Computed values

At the PET-OMAD-S (machine-learned potential) level, Al3NPAs (P3m1) (remark: without LO-TO splitting) shows a highest Γ-point phonon frequency of 659 cm^-1.

At the DFT (LDA) level, Pb2ZrTiO6 (PZT 50/50) (No. 160) (+1.6% biaxial strain in the (0001) plane) shows a V/N of 13.2 A^3/atom.

At the DFT (r2SCAN) level, NbSi3C4 (No. 156) shows a heat of formation of -0.14 eV per atom.

At the DFT (PBE) level, SrCaAl4Si4 (P2/m) (-2% biaxial strain in the (001) plane) shows a distance from aluminum to the furthest atom in its first coordination sphere of 2.603 Å and a strain perpendicular to the (001) plane of 1.157 %.

At the DFT (PBEsol) level, ZnCd2MgS4 (No. 160) shows a frequency of the lowest Γ-point optical mode (negative values denote imaginary frequencies) of 33.68 cm^-1.

According to DFT (PBE), NiCoB2 (I-4m2) has a V/N of 8.0 A^3/atom.

According to DFT (PBEsol), BaCu2GeO4 (No. 164) has a density of states N(E) averaged over approximately E_F ± 0.2 eV of 0.658 states/eV per atom, a spin polarization around the Fermi energy of -47.41 % and a maximum local spin moment of 0.121 μB.

According to DFT (PBE), GaAl2As3 (I-4m2) (-2% biaxial strain in the (001) plane) has an energy difference ΔE with respect to the unstrained lattice of 6.698 meV/atom and an average in-plane stress (tensile positive) of -2.289 GPa.

At the RPBE level, a 2D sheet of SnSTe (remark: doubtful) shows an E_vac − E_F of 4.99 eV.

According to PET-OMat-S (machine-learned potential), Ni3RuGe2Si2 (No. 6) has a K_0 of 163 GPa.

According to PBE0@PBE, GaAsP2Se6 (No. 4) (+2% biaxial strain in the (100) plane, other dimensions held) has a calculated band gap of 1.78 eV.

According to DFT (PBEsol), Cu3Co2 (No. 166) has a net spin moment of 0.62 μB/atom.

According to DFT (PBE), NbBiCa2O6 (No. 38) has an isotropic shear modulus μ (Hill approximation) of 13.22 GPa, a polycrystalline Young's modulus (Hill) of 36.21 GPa, a Voigt-Reuss-Hill Poisson ratio ν_VRH of 0.369, an aggregate compressional wave velocity V_P of 4.180 km/s and a polycrystalline transverse sound velocity of 1.904 km/s.

According to DFT (PBEsol), a 2D sheet of Al2SeS (+1% biaxial strain in its plane) (remark: without LO-TO splitting) has a highest Γ-point phonon frequency of 469 cm^-1.

According to PBE+D3, Zn3HgTe4 (No. 156) has a calculated band gap of 0.46 eV.

According to DFT (PBE), NbZrHfN3 (No. 164) (+2% uniaxial strain along [11-20]) has a density of states N(E) averaged over approximately E_F ± 0.4 eV of 0.401 states/eV per atom, an energy difference ΔE with respect to the unstrained lattice of 3.747 meV/atom and a uniaxial stress (tension positive) of 5.451 GPa.

According to vdW-DF-C09, a 2D sheet of SnZrSSe3 (+2.4% uniaxial strain along a shortest lattice vector) has an energy difference ΔE with respect to the unstrained lattice of 3.677 meV/atom and a uniaxial stress (tension positive) of 1.075 N/m.

According to DFT (r2SCAN), NbTaS5 (No. 1) has an electron band mass of 0.64 mₑ.

According to rigid-ion Morse (force field), GeSi2O6 (No. 21) (+1% uniaxial strain along [001]) has an energy difference ΔE with respect to the unstrained lattice of 0.407 meV/atom and a uniaxial stress (tension positive) of 0.893 GPa.

When unstrained ZrO2 (P42/nmc) is measured, the volume is 11.13 Å³/atom (diffraction). At the rigid-ion Morse (force field) level, ZrO2 (P42/nmc) (-1.2% biaxial strain in the (110) plane) (remark: doubtful) shows a V/N of 10.8 A^3/atom.

At the PBE+rVV10L level, SnCuAg (No. 107) (at 16 GPa) shows a calculated band gap of 0.00 eV.

At the DFT (PBE) level, a 2D sheet of CuSnO2 (+4.5% uniaxial strain in its plane, at right angles to a shortest lattice vector, other dimensions held) (remark: doubtful) shows a density of states N(E) averaged over approximately E_F ± 0.2 eV of 0.419 states/eV per atom.

According to DFT (r2SCAN), NaAgCl2 (P3m1) has a lattice parameter a of 3.957 Å, a cell parameter along the c axis of 19.08 Å, a crystallographic density D_x of 3.885 g cm⁻³ and a ⟨d_NN⟩ of 2.781 Å.

At the PBE+D3(BJ) level, SrHgPBr (Pmm2) shows a V/N of 29.2 A^3/atom.